Calculated properties

We ran r²SCAN on RaMg2As2 (P-3m1) (elements: metals) and found that its energy cost of the most favourable interchange of two atoms of different species is 3.33 eV.

When potassium metatitanate (Cmcm) is calculated with r²SCAN, the formation energy per atom is -2.65 eV atom⁻¹. In the lab, it shows a formation enthalpy of -1610 kJ/mol, or -2.781 eV/atom.

When LaSiO2N (C2/c) is calculated with r²SCAN, the volume is 14.8 A^3/atom. Experimentally, LaSiO2N (P63/mcm) has a volume of 14.73 Å³/atom (diffraction).

We ran r²SCAN on NaSr23B8N24 (P4/mmm) and found that its volume is 17.5 A^3/atom.

We ran r²SCAN+rVV10 on MgInO(PO4) (Pnma) and found that its volume is 11.8 A^3/atom.

When HgScInSnS6 (I4_1md) is calculated with HSE, the computed band gap E_g is 1.95 eV.

When the (221) surface of Cu16Cd7PtSi8Te8S24 (Cm) is calculated with r²SCAN, the surface energy is 0.43 J/m2.

When Na5AuO3 (Ibam) is calculated with HSE, the computed min. direct gap is 3.45 eV and the computed E_g^SOC is 3.27 eV.

We ran r²SCAN on Hf3N2Te (P63/mmc) and found that its magnetization M is 0.00 μ_B/atom.

We ran r²SCAN+rVV10 on quaternary Heusler TiFeCoAl and found that its formation energy per atom is -0.47 eV atom⁻¹.

We ran band alignment in G0W0 (on r²SCAN's bands) on the (0001) surface of InNbO3 (R-3) and found that its ionization energy (G0W0) is 4.98 eV and its G0W0 electron affinity of the most stable surface is 3.34 eV.

We ran r²SCAN+rVV10 on wurtzite zinc telluride and found that its incompressibility is 52 GPa. When ZnTe (zincblende, F-43m) is measured, the bulk modulus is 51 GPa.